Simulation summary

Task: estimate the DFT (PBEsol) result for SrCrFeP$_{2}$ (space group I$\bar{4}$m2).
Answer: cell volume per atom 17 Å³ per atom

Q: What does hybrid DFT (HSE06) give for CsGeSbCl$_{6}$ (space group P312)?
A: The computed minimum vertical band gap is 3.918 eV.

Q: What does DFT (LDA) give for CoAu7 (space group I4/mmm) (remark: not the ground state)?
A: The magnetization M is 0.2 Bohr magnetons per atom.

Task: estimate the PET-OMAD-S (machine-learned potential) result for Hf$_{5}$W$_{4}$ (space group I4/mmm).
Answer: elastic stiffness constant C$_{44}$ 47.40 GPa, Poisson's ratio (Hill) 0.348, v$_{L}$ (polycrystal) 3.542 km s⁻¹, transverse acoustic velocity v$_{T}$ in polycrystalline form 1.712 km s⁻¹ and Θ$_{D}$ (elastic) 216.2 K

Q: What does DFT (PBEsol) give for Zr$_{4}$RuSi$_{4}$ (space group C2/m)?
A: The cell volume per atom is 17 Å³ per atom.

Task: estimate the DFT (PBEsol) result for CoPdInSb (space group Pmn2$_{1}$).
Answer: computed band gap 0.0 eV

Task: estimate the DFT (PBEsol) result for RbK4AgAs2 (space group R-3m).
Answer: electron effective mass m* 0.19 m0

Task: estimate the rev-vdW-DF2 result for MgSe$_{2}$ (space group P$\bar{3}$m1).
Answer: average electron speed at the Fermi level 3.924 10⁵ m/s and structural energy difference relative to the Pa$\bar{3}$ form 401.2 meV atom⁻¹

Q: What does DFT (r2SCAN) give for CsUTiTe$_{5}$ (space group Pmma) (biaxial ε$_{∥}$ = +1.6%, (001) plane)?
A: The density of states N(E) averaged over approximately E$_{F}$ ± 0.4 eV is 0.526 states/eV per atom, the spin polarisation in the vicinity of the Fermi level is 44.86 %, the largest atomic spin magnetic moment is 2.268 μ_B and the mean in-plane stress (negative in compression) is 0.748 GPa.

Q: What does MN15-L give for Nb3Ir (space group Pm-3n)?
A: The density of states N(E) averaged over approximately E$_{F}$ ± 0.2 eV is 0.706 states/eV per atom.

Q: What does rVV10 give for C14H4S12 (space group P-1) (-1% biaxial strain in the (001) plane)?
A: The cell volume per atom is 15 Å³ per atom.
Experiment gives unstrained C14H4S12 (P-1) a volume of 15.67 Å³/atom (292 K, diffraction).

Q: What does hybrid DFT (HSE06) give for CsRb$_{2}$RhO$_{4}$ (space group I$\bar{4}$m2) (under uniaxial strain of -3% in the [001] direction)?
A: The avg. transverse strain ε$_{T}$ is 0.517 %.